Calculated properties

compound	space group	system	experimental value	functional	remark	result
tetragonal Rb$_{3}$NbO$_{8}$	No. 121	-	-	PBEsol	-	bulk modulus B$_{0}$ 32 GPa
hexagonal NaNbS$_{2}$	No. 194	-	volume = 17.81 Å³/atom (diffraction)	PET-MAD-S 1.6 (machine-learned potential)	-	atomic volume 17.9 Å³/atom
rhombohedral YScIn$_{2}$N$_{4}$	No. 160	-	-	PBEsol	-	c$_{13}$ 97.03 GPa; c$_{33}$ 343.3 GPa; c$_{44}$ 94.22 GPa; Voigt-Reuss-Hill Poisson ratio ν$_{VRH}$ 0.254; polycrystalline longitudinal sound velocity 6.891 km s⁻¹; polycrystalline shear wave velocity 3.955 km s⁻¹
3C-Ag	-	-3% biaxial strain parallel to (001)	-	WC	doubtful	total energy per atom referenced to zero strain 8.065 meV atom⁻¹
fcc Cu	-	-2.25% biaxial strain parallel to (001)	unstrained Cu (Fm-3m): volume = 11.49 Å³/atom (180 K, diffraction)	r2SCAN	-	atomic volume 11.2 Å³/atom
rhombohedral ordered Cd$_{0.5}$Zn$_{0.5}$Te	No. 160	-	-	PBEsol	-	elastic Debye temperature θ$_{D}$ 186.5 K
epsilon-Ti$_{2}$N	No. 136	-	-	PBEsol	-	average DOS within approximately ±0.2 eV of the Fermi level 0.466 states/eV per atom; direction-averaged ω$_{p}$ 3.930 eV; Drude plasma frequency for light polarized in the basal plane 3.222 eV; intraband plasma frequency ω$_{p}$ (E ∥ c) 5.057 eV; product of resistivity and electron mean free path, averaged over directions 12.54 10⁻¹⁶ Ω m²; in-plane ρλ product 19.04 10⁻¹⁶ Ω m²
trigonal NbTiCN	No. 156	-	-	PBEsol	-	bulk modulus B$_{0}$ 281 GPa
cubic SrF$_{2}$	-	-	volume = 16.26 Å³/atom (diffraction)	LDA	-	atomic volume 15.2 Å³/atom
antifluorite Na$_{2}$S	No. 225	+1% biaxial strain parallel to (001)	-	LDA	-	calculated lowest direct band-gap energy E$_{dir}$ 2.484 eV
anatase (TiO$_{2}$)	-	+3% biaxial strain parallel to (110)	-	PBEsol	-	out-of-plane strain normal to (110) -3.265 %
tetragonal In$_{2}$AlPSb$_{2}$	No. 119	-	-	PBEsol	-	crystal density 4.969 g/cm³; avg. NN distance r$_{NN}$ 2.628 Å; unit-cell edge length a 4.369 Å; unit-cell edge length c 18.59 Å; mean Al-site bond distance (CN = 4) 2.662 Å
tetragonal Hf$_{2}$CN	No. 123	-	-	r2SCAN	-	average DOS within approximately ±0.2 eV of the Fermi level 0.215 states/eV per atom; average v$_{F}$ 9.239 10⁵ m/s
cubic AuCu$_{2}$	No. 227	-	-	PBEsol	-	average DOS within approximately ±0.2 eV of the Fermi level 0.339 states/eV per atom
tetragonal CaC$_{2}$	No. 139	-	CaC2 (P-1): volume = 16.32 Å³/atom (diffraction)	optB88-vdW	-	atomic volume 15.7 Å³/atom
Hf2Ge	I4/mcm	-	-	r2SCAN	-	atomic volume 19.2 Å³/atom
SrGaSiH	P3m1	-	-	PBEsol on HSE06 bands + SOC	-	in-plane (ab) hole mobility at 300 K 274.8 cm²/(V s); hole mobility μ$_{h}$ along [001] at 300 K 205.0 cm²/(V s); ⟨μ$_{h}$⟩ in the strained plane (300 K) 274.8 cm²/(V s); hole mobility perpendicular to the strained plane at 300 K 205.0 cm²/(V s)
trigonal HfNbC$_{2}$	No. 164	-	-	r2SCAN	without LO-TO splitting	highest-frequency Γ mode without LO–TO splitting 650 1/cm
tetragonal TiTaRhAl	No. 99	-	-	r2SCAN	doubtful	c-axis resistivity–mean free path product 22.23 10⁻¹⁶ Ω m²
fcc Ir	No. 225	-	resistivity = 4.71 μΩ cm (ccp, 273 K)	PBEsol	-	room-temperature resistivity 4.3 uOhm cm
rock-salt SrSe	Fm-3m	-	volume = 30.23 Å³/atom (diffraction)	WC	-	atomic volume 29.8 Å³/atom
lime (CaO)	-	+1.2% biaxial strain parallel to (001)	unstrained CaO (Fm-3m): density = 3.25 g/cm³ (298 K)	PBEsol	-	crystal density 3.358 g/cm³; avg. NN distance r$_{NN}$ 2.374 Å; distance from oxygen to the closest atom in its first coordination shell 2.374 Å; maximum first-shell bond length around oxygen 2.417 Å; out-of-plane strain normal to (001) -0.599 %
lithium niobite (LiNbO$_{2}$)	-	pressurized to 8 GPa	-	HSE06@PBE	-	calculated lowest direct band-gap energy E$_{dir}$ 2.490 eV
cubic NbC	-	+3% (001) biaxial strain, out-of-plane dimension fixed	-	PBE	-	in-plane ρλ product 7.543 10⁻¹⁶ Ω m²; c-axis resistivity–mean free path product 7.353 10⁻¹⁶ Ω m²; total energy per atom referenced to zero strain 44.15 meV atom⁻¹; ⟨σ$_{∥}$⟩ (tension positive) 19.50 GPa